DFT results

Within DFT-LDA, α-Ta$_{2}$C (P$\bar{3}$m1, No. 164) is found to have a density of states within about 0.4 eV of the Fermi energy of 0.294 states/eV per atom. Within r2SCAN meta-GGA, In$_{3}$Sc$_{2}$YN$_{6}$ (P$\bar{3}$m1, No. 164) is found to have a directionally averaged hole effective mass (harmonic mean) of 0.442 m_0. CdCu$_{2}$GeSe$_{2}$S$_{2}$ (P1, No. 1) was studied in HSE06 hybrid DFT, where its lowest q = 0 optical phonon frequency ν$_{opt}$ (minus sign if imaginary) equals 58.60 1/cm. KCaSb (P63/mmc) was studied in rev-vdW-DF2, where its calculated E$_{g}$^dir equals 0.673 eV. Al2NP (Pmc21) was studied in DFT (PBEsol) (remark: without LO-TO splitting), where its highest Γ-point phonon frequency equals 665 1/cm. Nb$_{2}$Sc$_{5}$O$_{12}$ (C2/m, No. 12) (-1.5% (100) biaxial strain, out-of-plane dimension fixed) was studied in r2SCAN+D3(BJ), where its density of states within about 0.4 eV of the Fermi energy equals 0.056 states/eV per atom, its E(ε) − E(0) equals 6.858 meV atom⁻¹ and its average of the two in-plane principal stresses (tension taken as positive) equals -6.661 GPa. Mg2CdZnO4 (R3m) was studied in r2SCAN meta-GGA (remark: without LO-TO splitting), where its highest Γ-point phonon frequency equals 610 1/cm. BS (R3m, No. 160) was studied in HSE06 hybrid DFT, where its calculated energy gap equals 2.97 eV. Measurements on BS (rhombohedral layered r-BS, R-3m) find a band gap of 3.1 eV (powder, 300 K, UV-visible absorption spectroscopy). PdTiSi$_{2}$ (Pmn2$_{1}$, No. 31) was studied in DFT (PBEsol), where its intrinsic resistivity at 300 K equals 92.3 uOhm cm. Ba2NF (R-3m) was studied in HSE06 hybrid DFT, where its calculated energy gap equals 1.91 eV. Within SCAN, Zr2BTe (R-3m) (remark: doubtful: it includes the strain energy of another functional's geometry) is found to have a ΔH$_{f}$ of -0.86 eV/atom. LuSi$_{2}$NbO$_{8}$ (I$\bar{4}$m2, No. 119) was studied in PET-OMAD-S (machine-learned potential), where its elastic stiffness coefficient c$_{44}$ equals 83.60 GPa, its ν (Hill average) equals 0.308, its polycrystalline longitudinal elastic wave velocity v$_{l}$ equals 7.603 km/s, its isotropic aggregate V$_{S}$ equals 4.008 km/s and its Debye temperature Θ$_{D}$ from the average sound velocity equals 602.4 K.